{"compound": "Hf4CoN2", "space_group": "Cmcm", "method": "r2SCAN", "net magnetization [μ_B/atom]": 0.0}
{"compound": "rhombohedral BiMg2MnO6", "space_group": "R3, rhombohedral", "method": "r2SCAN+U", "net magnetization [μ_B/atom]": 0.2}
{"compound": "NASICON-type Ti2(PO4)3", "method": "r2SCAN", "net magnetization [μ_B/atom]": 0.1}
{"compound": "C16H12FeN6S4", "space_group": "P21/c", "method": "r2SCAN+rVV10", "net magnetization [μ_B/atom]": 0.1}
{"compound": "tetragonal Nb14VW", "space_group": "P4/mmm, tetragonal", "method": "r2SCAN", "net magnetization [μ_B/atom]": 0.0}
{"compound": "tetragonal Fe2Rh5Pd", "space_group": "I4/mmm, tetragonal", "method": "r2SCAN", "net magnetization [μ_B/atom]": 1.1}
{"compound": "hexagonal CeRh3B2", "space_group": "P6/mmm, hexagonal", "measured": "saturation moment per atom 0.06333 μB (4.2 K, magnetization)", "method": "r2SCAN", "net magnetization [μ_B/atom]": 0.2}
{"compound": "monoclinic C10H10CoN4O4", "space_group": "P2_1/c, monoclinic", "method": "r2SCAN+rVV10", "net magnetization [μ_B/atom]": 0.1}
{"compound": "tetragonal Ce3PuO4Cl4", "space_group": "P4mm, tetragonal", "method": "r2SCAN+U", "net magnetization [μ_B/atom]": 0.7}
{"compound": "triclinic CuMn5(PO4)6", "space_group": "P1, triclinic", "method": "r2SCAN+U", "net magnetization [μ_B/atom]": 0.5}
{"compound": "NiRh2Ir", "space_group": "P4mm", "method": "r2SCAN", "net magnetization [μ_B/atom]": 0.2}
{"compound": "rhombohedral BaCo(SeO4)2", "space_group": "R-3, rhombohedral", "method": "r2SCAN+U", "net magnetization [μ_B/atom]": 0.2}
{"compound": "tetragonal Li4PaO5", "space_group": "I4/m, tetragonal", "method": "r2SCAN", "net magnetization [μ_B/atom]": 0.1}
{"compound": "tetragonal KCo2Se2", "space_group": "I4/mmm, tetragonal", "method": "r2SCAN", "net magnetization [μ_B/atom]": 0.0}
{"compound": "monoclinic Sr8PtGa2", "space_group": "C2/m, monoclinic", "method": "r2SCAN+rVV10", "net magnetization [μ_B/atom]": 0.1}
{"compound": "monoclinic KCdVBr6", "space_group": "C2/c, monoclinic", "method": "r2SCAN+U+rVV10", "net magnetization [μ_B/atom]": 0.0}
{"compound": "NaMn2Te4", "space_group": "R-3m", "method": "r2SCAN+rVV10", "net magnetization [μ_B/atom]": 1.0}
{"compound": "triclinic VTe4O12", "space_group": "P1, triclinic", "method": "r2SCAN", "net magnetization [μ_B/atom]": 0.0}
{"compound": "monoclinic Li3CeY2Se6", "space_group": "C2/m, monoclinic", "method": "r2SCAN", "net magnetization [μ_B/atom]": 0.1}
{"compound": "monoclinic Co2Ge3", "space_group": "C2/c, monoclinic", "method": "r2SCAN", "net magnetization [μ_B/atom]": 0.0}
{"compound": "Ba2Sr2Pd3", "space_group": "C2/m", "method": "r2SCAN", "net magnetization [μ_B/atom]": 0.0}
{"compound": "trigonal Li3PuSb2", "space_group": "P-3m1, trigonal", "method": "r2SCAN", "net magnetization [μ_B/atom]": 0.0}
{"compound": "rhombohedral Ni3VSe3S", "space_group": "R3m, rhombohedral", "method": "r2SCAN", "net magnetization [μ_B/atom]": 0.4}
{"compound": "tetragonal HfCr2Ga4", "space_group": "I4/mmm, tetragonal", "method": "r2SCAN", "net magnetization [μ_B/atom]": 0.0}